Calculated properties

* ordered CoPdGe₀.₅Si₀.₅ (P4mm): WC net magnetic moment μ 0.2 μB per atom
* TiSnBr₆ (C2/m): rev-vdW-DF2 (remark: without LO-TO splitting) highest optical phonon frequency at Γ 234 cm-1
* AsCl3 (R-3): HSE06+D3 (remark: without LO-TO splitting) highest optical phonon frequency at Γ 413 cm-1
* SnRb₂H₅F (I4mm): GGA-PBEsol median energy of optical transitions 7.096 eV
* CO₂ (Pbcn), under an applied pressure of 1.5 GPa: HSE06+D3 (remark: doubtful: two programs disagree under rVV10) directional harmonic mean hole mass ⟨1/mh*⟩⁻¹ 2.718 m0
* Pd₂LaCaSi₄ (Amm2): r²SCAN+rVV10 mean density of states in a window of roughly ±0.2 eV centred on EF 0.387 states/eV per atom
* CaSr₂Br₆ (C2/m), uniaxial [001] strain of -1.5%: PET-OMAD-S+D3(BJ) (machine-learned potential) atomic volume 31 Å^3/atom
* BiOI, nanosheet, under an in-plane biaxial strain of +1.5%: LDA directional harmonic mean hole mass ⟨1/mh*⟩⁻¹ 0.490 m0, strain energy 4.309 meV per atom, average in-plane stress σ2D (+ tensile, − compressive) 1.792 N/m
* Hg2SeTe (P3m1), on the lattice of Cd2SeTe: r²SCAN calculated band-gap energy 0.0 eV
* ordered EuRhAl₄Si₀.₅Ge₁.₅ (I4mm), under an applied pressure of 4 GPa: GGA-PBEsol atomic volume 17 Å^3/atom
* RhCo (P-3m1): GGA-PBEsol calculated band-gap energy 0.0 eV
* ilmenite-type SnCaO₃, (0001) in-plane biaxial strain of -4.5%: TPSSh calculated band-gap energy 4.7 eV [lab value: unstrained SnCaO3 (R-3): band gap = 4.4 eV (powder, optical absorption)]
* Pt₃Ti₂ (Immm): LDA calculated band-gap energy 0.0 eV
* Heusler GaMnCo₂ (Fm-3m): GGA-PBEsol mean density of states in a window of roughly ±0.2 eV centred on EF 0.555 states/eV per atom, Fermi-surface average of vF 1.888 10⁵ m/s, spin polarization P close to the Fermi level 75.32 %, highest spin magnetic moment among all atomic sites 2.659 μ_B, magnetocrystalline anisotropy K per atom (K > 0 for an easy axis) 0.000 meV per atom, magnetocrystalline anisotropy energy density (positive for an easy axis) 0.000 MJ/m³ [lab value: ordered moment = 3 μB (L21, for Mn)]
* Co₄CuV₅ (P4/mmm): GGA-PBEsol theoretical density 8.034 g/cm^3, mean NN distance 2.492 Å, a 2.547 Å, c 17.65 Å, average distance from the Co site to its 13 nearest neighbors 2.582 Å
* AuAgCl₄ (C2/m), uniaxial [001] strain of +1.5%: HSE06+D3 a 7.486 Å, lattice parameter b 6.838 Å, c 7.634 Å, theoretical density 4.410 g/cm^3, mean NN distance 2.342 Å, minimum distance from Ag to its nearest neighbors 2.626 Å